Computed values

1. C15 Co2Ta in Fd-3m: r²SCAN root-mean-square displacement of Ta along one axis at 0 K 0.031 angstrom, root-mean-square displacement of Co along one axis at 0 K 0.037 angstrom
2. rock-salt BaSe in Fm-3m: r2SCAN+rVV10 (remark: without LO-TO splitting) highest optical phonon frequency at Γ 111 cm⁻¹ [experiment: highest zone-centre phonon = 100 cm⁻¹ (infrared reflection TO mode)]